- NiTc(001) surface [I4<sub>1</sub>/amd, No. 141], no spin: r2SCAN meta-GGA work function φ 4.6 eV
- In<sub>3</sub>Y<sub>6</sub>O [Cmc2<sub>1</sub>, No. 36]: r2SCAN meta-GGA crystal density 5.43 g/cm^3, formation energy ΔE<sub>cp</sub> relative to the most competing phases 105 meV/atom, cohesive energy per atom 4.46 eV/atom, D(E<sub>F</sub>) 0.51 per eV per atom
- LaRu2Si2 [I4/mmm], no spin: r2SCAN meta-GGA modulus of elasticity in shear 79.3 GPa, Young modulus 197 GPa
- SnCrRh<sub>2</sub> [I4/mmm, No. 139]: r2SCAN meta-GGA net magnetization 0.0 μ_B/atom
- NbBi<sub>6</sub>O<sub>12</sub> [R-3, No. 148]: r2SCAN meta-GGA incompressibility 76 GPa
- TiNaF<sub>4</sub> [Pbcn, No. 60]: r²SCAN+U+rVV10 average volume per atom 13 Å³/atom; vs experiment: volume 13.21 Å³/atom (diffraction)
- Cs<sub>2</sub>P<sub>3</sub> [Fmmm, No. 69]: diffusion Monte Carlo on cohesion (with LDA's fixed nodes) atomisation energy per atom calculated with diffusion QMC 2.89 eV/atom
- MnFeB [C2/m]: r²SCAN+DMFT at 600 K with a fixed double counting DMFT magnetic-ion character of the band-edge states (lesser of the two edge values, 0 if there is no gap or a broad band defines it) 0.00 %
- Sb<sub>8</sub>S<sub>3</sub> [R-3m, No. 166]: r²SCAN+rVV10 incompressibility 38 GPa
- CsCl-type InNi: r2SCAN meta-GGA crystal density 9.51 g/cm^3, formation energy ΔE<sub>cp</sub> relative to the most competing phases 105 meV/atom, D(E<sub>F</sub>) 0.43 per eV per atom
- MgBeSe2 [I-42d], (103) surface: r2SCAN meta-GGA surface energy per unit area 0.7 J/m^2
- chondrodite Mg<sub>5</sub>Si<sub>2</sub>O<sub>8</sub>F<sub>2</sub>: HSE06 hybrid DFT theoretical direct band gap 7.08 eV
- VNbP [Pnma, No. 62]: r2SCAN meta-GGA incompressibility 227 GPa
- LiNbO2 [P63/mmc], (0001) surface: r²SCAN+rVV10 (remark: may be polar) surface energy per unit area 2.5 J/m^2
- V<sub>3</sub>B<sub>2</sub>(111) surface [P4/mbm, No. 127]: r2SCAN meta-GGA work function φ 4.6 eV
- MgBa<sub>2</sub>P<sub>2</sub>(023) surface [Cmc2<sub>1</sub>, No. 36]: r²SCAN+rVV10 (remark: may be polar) surface energy per unit area 0.8 J/m^2
- Mn<sub>2</sub>Ti [P6<sub>3</sub>/mmc, No. 194]: r²SCAN+DMFT at 600 K with a fixed double counting, paramagnetic DMFT bandgap E<sub>g</sub> in the PM phase 0.0 eV, largest single-axis instantaneous local moment from dynamical mean-field theory 2.16 μB, largest screened local moment along one axis from paramagnetic DMFT 0.70 μB
- Ti4ZnBi2 [I4/mcm]: r2SCAN meta-GGA crystal density 7.92 g/cm^3, formation energy ΔE<sub>cp</sub> relative to the most competing phases -10 meV/atom, cohesive energy per atom 3.81 eV/atom, D(E<sub>F</sub>) 0.62 per eV per atom
- Co<sub>4</sub>Ti<sub>4</sub>Ge<sub>7</sub>(301) surface [I4/mmm, No. 139], no spin: r2SCAN meta-GGA surface energy per unit area 1.7 J/m^2
- AlAu [Pnma, No. 62]: r2SCAN meta-GGA incompressibility 116 GPa
- BiBaNa [P-62m, No. 189]: r2SCAN meta-GGA formation enthalpy -1.0 eV/atom
- Magnéli phase V<sub>5</sub>O<sub>9</sub> [P-1, No. 2]: PBE0 (remark: the magnetic order is undecided) maximum atomic magnetic moment μ<sub>max</sub> 1.53 μB, μ_0M_s 0.58 T, magnetic energy difference ΔE = E<sub>other</sub> − E<sub>FM</sub> (lowest-energy other order) 0.0 meV per magnetic atom
- CuPt<sub>3</sub>Hf<sub>2</sub> [P4mm, No. 99]: the RPA on formation and cohesion (on r²SCAN's orbitals) RPA cohesive energy 6.40 eV/atom, RPA energy of formation ΔE<sub>f</sub> -0.956 eV/atom
- V<sub>3</sub>CuO<sub>8</sub> [P-1, No. 2]: r²SCAN+U spin-spiral energy gain over the lowest collinear state 0.0 meV per magnetic atom, proportion of the spin-twist energy penalty cancelled by competing interactions 5 %, deviation from collinearity of the nearest mutually rotated spins in the spin spiral 0.00 °, twist rate of the spin spiral 0 ° per nm